Simulation summary

[DFT (LDA)] Mg2Hg3Te5 [Imm2]: conduction-band effective mass = 0.03 m₀
[DFT (PBEsol)] MgO2Zn [R3m]: formation energy = -2.08 eV per atom
[DFT (r2SCAN)] GeSi [P3m1]: volume = 21.3 A^3/atom
[DFT (LDA)] Ge3V [Pm-3n], uniaxial strain ε = +1.5% along [111] (remark: doubtful): near-EF spin polarization = -36.67 %
[revPBE] CaO2SSn [P4/mmm] (remark: doubtful: it includes the strain energy of another functional's geometry): formation energy = -1.41 eV per atom
[RPBE] FeCoPdNi [Pmmm], +3.6% shear strain between [001] and [100]: net magnetic moment μ = 1.39 Bohr magnetons per atom [measured: unstrained FeCoPdNi (alloy, Fm-3m): saturation moment per atom 1.453 μB (50 K, isothermal magnetization)]
[DFT (PBE)] AuCl6Na2Y [Fm-3m]: volume = 30.2 A^3/atom
[PBE+D3(BJ)] Sb [Pm-3m]: total DOS at the Fermi energy = 0.463 states/eV per atom, average vF = 16.29 10⁵ m/s, Hill-averaged shear modulus GH = 25.38 GPa, Hill-averaged Young's modulus = 67.38 GPa, c11 = 164.2 GPa, c12 = 15.43 GPa [measured: Sb (R-3m): Young's modulus 77.5 GPa; Sb (trigonal, R-3m): shear modulus 20 GPa]
[GFN1-xTB (tight binding)] AlIn2P3 [I-4m2]: c44 = 35.61 GPa, νH = 0.325, theoretical Vickers hardness (Hv, empirical model) = 4.204 GPa, speed of sound (longitudinal, polycrystalline) = 5.218 km/s, aggregate shear-wave velocity VS = 2.659 km/s, θD from elastic constants = 305.1 K
[DFT (PBE)] Co3Ge2PtSi2 [Amm2]: net magnetic moment μ = 0.19 Bohr magnetons per atom
[PET-OMat-S (machine-learned potential)] Ba2Co3LaO7 [Pmmm]: volume = 14.4 A^3/atom
[DFT (LDA)] W2Mo2SeTe7 [Pm]: DOS within ~0.4 eV of EF = 0.329 states/eV per atom
[optB88-vdW] rutile-type O2Ru, uniaxial strain ε = -0.5% along [001]: volume = 10.7 A^3/atom [measured: unstrained O2Ru (P42/mnm): volume 10.45 Å³/atom (diffraction)]
[PET-MAD-S 1.6 (machine-learned potential)] C2NbTa [P4/mmm]: Hill-averaged shear modulus GH = 134.1 GPa, Hill-averaged Young's modulus = 337.9 GPa, c11 = 401.8 GPa, c12 = 231.9 GPa, c13 = 67.75 GPa, c33 = 574.8 GPa
[DFT (PBE)] zinc-blende SeZn [F-43m]: cell parameter a = 5.737 Å, theoretical density = 5.078 g/cm^3, ⟨dNN⟩ = 2.484 Å, smallest first-neighbour distance of selenium = 2.484 Å, maximum first-shell bond length around selenium = 2.484 Å [measured: a = 5.66 Å (cF8), density 5.26 g/cm³ (300 K)]
[DFT (PBE)] B13Si2 [R-3m]: c33 = 292.5 GPa, c44 = 89.57 GPa, νH = 0.201, speed of sound (longitudinal, polycrystalline) = 11.24 km/s, aggregate shear-wave velocity VS = 6.871 km/s, θD from elastic constants = 1084 K